orthorhombic Hf3RuN4 (hafnium ruthenium nitride) (Cmmm, no. 65) by r2SCAN → DOS within ~0.2 eV of E_F 0.398 states/eV per atom
WTi5 (R32), on the lattice of WAl5 by HSE06 → DOS within ~0.2 eV of E_F 0.839 states/eV per atom
L12 Mn3Ge, -2.4% uniaxial strain parallel to [001] by HSE06 → DOS within ~0.2 eV of E_F 0.586 states/eV per atom, spin polarization near the Fermi level -55.67 %, maximum site-projected spin moment 4.323 Bohr magnetons [measured: unstrained Mn3Ge (Pm-3m): ordered moment = 0.87 μB (powder, for Mn, saturation magnetisation per Mn)]
hexagonal intermetallic YHfCu4Al2 (P-6m2, no. 187) by r2SCAN+SOC → DOS within ~0.2 eV of E_F 0.314 states/eV per atom
orthorhombic Pb2HgSnS4 (lead mercury tin sulfide) (Pmm2, no. 25) by HSE06 → DOS within ~0.2 eV of E_F 0.055 states/eV per atom
monoclinic Ga5N2AsSb2 (Cm, no. 8) by r2SCAN → DOS within ~0.2 eV of E_F 0.080 states/eV per atom
fcc Pd, ε_biax = +0.8% in the (110) plane by r2SCAN → DOS within ~0.2 eV of E_F 2.170 states/eV per atom, average Fermi velocity 2.888 10⁵ m/s, direction-averaged Drude plasma frequency 7.268 eV, product of resistivity and electron mean free path, averaged over directions 4.482 10⁻¹⁶ Ω m², energy relative to the unstrained structure 1.274 meV/atom, mean in-plane normal stress in the tension-positive convention 1.767 GPa [measured: unstrained Pd (Fm-3m): plasma energy = 5.67 eV (from infrared Drude fit, optical)]
tetragonal intermetallic V3Ni2 (I4/mmm, no. 139) by vdW-DF3-opt1 → DOS within ~0.2 eV of E_F 0.914 states/eV per atom
Ti4N2PSe (P-6m2) by r2SCAN → DOS within ~0.2 eV of E_F 0.383 states/eV per atom
tetragonal intermetallic MgAu2Sn (P4/mmm, no. 123) by MS1 → DOS within ~0.2 eV of E_F 0.303 states/eV per atom
cubic intermetallic NbCd3 (Pm-3m, no. 221), same cell size and shape as NbIr3 by LDA → DOS within ~0.2 eV of E_F 0.292 states/eV per atom, average Fermi velocity 6.162 10⁵ m/s
PtAg3 (P63/mmc) by HSE06 → DOS within ~0.2 eV of E_F 0.249 states/eV per atom
tetragonal intermetallic W5Mo (P4/mmm, no. 123), same cell size and shape as Nb5Mo by AM05 → DOS within ~0.2 eV of E_F 0.507 states/eV per atom
hexagonal intermetallic Zr3PtCu2Zn3 (P-62m, no. 189) by r2SCAN (remark: doubtful: it relaxed to a cell whose proportions differ from the given one's by over 8%) → DOS within ~0.2 eV of E_F 0.854 states/eV per atom
orthorhombic CaAgGa2Si (calcium silver gallium silicide) (Imm2, no. 44), same cell size and shape as CaCuGa2Si by r2SCAN → DOS within ~0.2 eV of E_F 0.185 states/eV per atom, direction-averaged Drude plasma frequency 4.901 eV, product of resistivity and electron mean free path, averaged over directions 20.05 10⁻¹⁶ Ω m²
tetragonal HfRu2P2 (hafnium ruthenium phosphide) (I4/mmm, no. 139) by r2SCAN+rVV10 → DOS within ~0.2 eV of E_F 0.324 states/eV per atom
Au (Fm-3m), -1.5% uniaxial strain along [001] by HISS → DOS within ~0.2 eV of E_F 0.221 states/eV per atom, average Fermi velocity 17.30 10⁵ m/s, energy relative to the unstrained structure 0.810 meV/atom, axial stress under uniaxial loading (tensile positive) -0.694 GPa
cubic intermetallic Pt7Pd (Fm-3m, no. 225) by PBEsol (remark: doubtful) → DOS within ~0.2 eV of E_F 1.827 states/eV per atom
cubic intermetallic NbV2Mo (F-43m, no. 216) by LDA → DOS within ~0.2 eV of E_F 1.261 states/eV per atom, average Fermi velocity 4.451 10⁵ m/s
rhombohedral Nb2Mn3Ge (niobium manganese germanide) (R-3m, no. 166) by HSE06 → DOS within ~0.2 eV of E_F 0.521 states/eV per atom, spin polarization near the Fermi level -5.78 %, maximum site-projected spin moment 4.077 Bohr magnetons
tetragonal ordered Ta2.5Nb0.5C2 (P4/m, no. 83), under an applied pressure of 3 GPa by BEEF-vdW → DOS within ~0.2 eV of E_F 0.426 states/eV per atom
trigonal intermetallic La2Rh (P-3m1, no. 164) by SOGGA → DOS within ~0.2 eV of E_F 1.025 states/eV per atom, average Fermi velocity 3.524 10⁵ m/s, direction-averaged Drude plasma frequency 3.661 eV, intraband plasma frequency ω_p (E ∥ ab) 3.649 eV, ħω_p,c 3.683 eV, product of resistivity and electron mean free path, averaged over directions 15.34 10⁻¹⁶ Ω m²
rhombohedral Al3B2P3Sb2 (R3m, no. 160) by r2SCAN+SOC → DOS within ~0.2 eV of E_F 0.116 states/eV per atom
Z-phase TaCrN by r2SCAN → DOS within ~0.2 eV of E_F 0.337 states/eV per atom
cubic ordered Hf0.5Zr0.5Mn2 (F-43m, no. 216), +1% uniaxial strain parallel to [110] by HSE06 → DOS within ~0.2 eV of E_F 0.689 states/eV per atom, spin polarization near the Fermi level -38.78 %, maximum site-projected spin moment 3.833 Bohr magnetons
Ti3S3Se2Te (P3m1) by r2SCAN+rVV10 → DOS within ~0.2 eV of E_F 0.287 states/eV per atom, polycrystalline shear modulus in the Voigt-Reuss-Hill approximation 24.60 GPa, Young's modulus (Voigt–Reuss–Hill average) 60.46 GPa, single-crystal elastic constant C11 122.2 GPa, single-crystal elastic constant C12 28.58 GPa, single-crystal elastic constant C13 11.36 GPa
AgCu (Pm-3m) by optB88-vdW → DOS within ~0.2 eV of E_F 0.295 states/eV per atom, average Fermi velocity 12.56 10⁵ m/s, polycrystalline shear modulus in the Voigt-Reuss-Hill approximation 23.05 GPa, Young's modulus (Voigt–Reuss–Hill average) 64.87 GPa, single-crystal elastic constant C11 118.0 GPa, single-crystal elastic constant C12 115.7 GPa
tetragonal intermetallic PdNiGa2 (P4/mmm, no. 123) by LDA → DOS within ~0.2 eV of E_F 0.446 states/eV per atom, average Fermi velocity 6.427 10⁵ m/s
CaCuC2 (Amm2) by r2SCAN → DOS within ~0.2 eV of E_F 0.288 states/eV per atom, average Fermi velocity 4.744 10⁵ m/s, direction-averaged Drude plasma frequency 3.849 eV, product of resistivity and electron mean free path, averaged over directions 17.41 10⁻¹⁶ Ω m²
rhombohedral MnCdSe2 (manganese cadmium selenide) (R-3m, no. 166) by AM05 → DOS within ~0.2 eV of E_F 0.539 states/eV per atom, average Fermi velocity 3.945 10⁵ m/s, spin polarization near the Fermi level -26.06 %, maximum site-projected spin moment 2.563 Bohr magnetons
tetragonal intermetallic Ca3AgGa2 (P4/mmm, no. 123) by LDA → DOS within ~0.2 eV of E_F 0.470 states/eV per atom
hexagonal intermetallic ZrNi2Hg3 (P6/mmm, no. 191) by HSE03 → DOS within ~0.2 eV of E_F 0.569 states/eV per atom